Calculated properties

Compound  Symmetry  Case  measured  Functional  Theoretical energy band gap [eV]
L12 Rh₃Nb  -  -  -  optPBE-vdW  0.00
SrCaSi4  I-4m2  -  -  DFT-HSE06  0.00
hafnium platinum selenide Hf₃PtSe₈  P3̄m1, No. 164  -1.6% biaxial strain parallel to (0001)  -  rVV10  0.17
indium aluminum phosphide InAl₄P₅  I4̄, No. 82  -  -  GW (G0W0 from r²SCAN)  2.51
Ruddlesden-Popper Ba2ZrO4  I4/mmm  +2% uniaxial strain along [100], other dimensions held  -  DFT-r2SCAN  3.53
barium lutetium sulfide Ba₃Lu₂S₆  I4/mmm, No. 139  -  -  vdW-DF2  1.58
intermetallic Ni₂Al  I4/mcm, No. 140  under 8 GPa pressure  -  DFT-HSE06  0.00
niobium titanium silicide NbTiSi  I4/mmm, No. 139  -  -  HSE03  0.00
HfTiW  Imma  -  -  HISS  0.00
indium gallium aluminum phosphide In₂Ga₃Al₂P₇  R3m, No. 160  at the lattice parameters of In₂Ga₃Al₂As₇  -  DFT-HSE06  1.31
magnesium silicon arsenide  Pna2₁, No. 33  -  MgSiAs2 (I-42d): band gap = 1.83 eV  DFT-PBEsol  1.36
IrRuGeSi  Cmmm, No. 65  -  -  DFT-HSE06  0.00
GaAl2N3  P63mc  +0.5% biaxial strain in the (0001) plane  GaAl2N3 (alloy, P63mc): band gap = 4.87 eV (film, optical transmittance and reflectance)  AM05  3.13
barium strontium oxide Ba₂Sr₂O₃  Cmm2, No. 35  -  -  DFT-HSE06  0.66
AgRb₂Br₃Cl  Amm2, No. 38  -  -  DFT (LDA)  0.00
BaAgIn2Ge  Imm2  on the lattice of BaMgIn2Ge  -  DFT-PBEsol  0.00